## In₆GaAlN₈ (space group Cm)
r2SCAN results
lattice constant a: 12.68 Å
lattice constant b: 3.428 Å
lattice constant c: 11.94 Å

## In₄AlP₃Sb₂ (space group I4̄m2), Ga dopant on an In site (next to 4 P), 1 in 12
HSE06 results
lattice constant a: 4.279 Å
lattice constant c: 30.24 Å
mean distance from the doped site to its 4 nearest neighbours: 2.427 Å
change in volume per atom: -1.477 %

## CuC₂N₃ (space group Cmcm)
r²SCAN+D3(BJ) results
lattice constant a: 3.371 Å
lattice constant b: 5.788 Å
lattice constant c: 15.59 Å
measured: a = 3.563, b = 6.111, c = 15.259 Å (293 K, powder X-ray diffraction, on the paper's own axes)

## Ca₂MgSe₃ (space group Immm)
HSE06 results
lattice constant a: 4.076 Å
lattice constant b: 5.843 Å
lattice constant c: 12.25 Å
density: 3.885 g/cm³
mean distance to the nearest neighbour: 2.838 Å
shortest distance between two atoms: 2.784 Å

## MgZn₃SeTe₃ (space group R3m)
r2SCAN results
lattice constant a: 4.300 Å
lattice constant c: 42.05 Å

## Ti2B3 (space group C2/c), C substituting for B (site 3 of 3), 1 in 30
r2SCAN results
lattice constant a: 3.237 Å
lattice constant b: 18.96 Å
lattice constant c: 3.019 Å
mean distance from the doped site to its 2 nearest neighbours: 1.706 Å
change in volume per atom: -0.619 %

## V₉Ir (space group C2/m)
PBEsol results
lattice constant a: 12.51 Å
lattice constant b: 4.207 Å
lattice constant c: 5.123 Å
density: 8.346 g/cm³
mean distance to the nearest neighbour: 2.518 Å
β of the conventional cell: 106.2 °

## Zr₂VMnGe₂ (space group P4̄m2)
PBEsol results
remark: doubtful
lattice constant a: 3.701 Å
lattice constant c: 7.068 Å
density: 7.438 g/cm³
mean distance to the nearest neighbour: 2.598 Å
shortest distance between two atoms: 2.534 Å

## Ta₄FeRh (space group P4/mcc)
r2SCAN results
lattice constant a: 6.142 Å
lattice constant c: 5.160 Å
density: 15.05 g/cm³
mean distance to the nearest neighbour: 2.572 Å
shortest distance between two atoms: 2.571 Å

## Li₄OBr₂ (space group I4/mmm), Mg dopant on a Li site (10-fold site), 1 in 36
HSE06 results
lattice constant a: 3.908 Å
lattice constant c: 14.17 Å
mean distance from the doped site to its 2 nearest neighbours: 1.984 Å
change in volume per atom: 2.839 %

## γ-TeO₂ (space group P2₁2₁2₁), Se dopant on an O site (next to 1 Te), 1 in 16
HSE06 results
lattice constant a: 4.548 Å
lattice constant b: 5.123 Å
lattice constant c: 9.106 Å
mean distance from the doped site to its nearest neighbour: 2.460 Å
change in volume per atom: 7.347 %

## hcp Ru
r2SCAN results
lattice constant a: 2.705 Å
lattice constant c: 4.257 Å
measured: a = 2.704, c = 4.278 Å (powder, X-ray diffraction)

## YNiAl₅ (space group P4/mmm), Hf dopant on an Y site, 1 in 4
r2SCAN results
lattice constant a: 4.173 Å
lattice constant c: 6.758 Å
mean distance from the doped site to its 12 nearest neighbours: 2.910 Å
change in volume per atom: -1.972 %

## K₂Li₂RhO₄ (space group C2/m), Se dopant on an O site (3-fold site), 1 in 16
r2SCAN results
lattice constant a: 11.75 Å
lattice constant b: 3.314 Å
lattice constant c: 6.136 Å
mean distance from the doped site to its 3 nearest neighbours: 2.366 Å
change in volume per atom: 5.940 %

## Tl₂ZnSnSe₄ (space group I4̄2m), Cd dopant on a Zn site, 1 in 4
r2SCAN results
lattice constant a: 8.168 Å
lattice constant c: 6.722 Å
mean distance from the doped site to its 4 nearest neighbours: 2.689 Å
change in volume per atom: 1.107 %

## FeCo₆Ni₂, thin (001)-oriented layer, about 10 Å thick (on the ordered crystal's own axes)
PBEsol results
lattice constant a: 2.450 Å
lattice constant b: 7.353 Å
mean distance to the nearest neighbour: 2.417 Å
height between the outermost atoms: 8.648 Å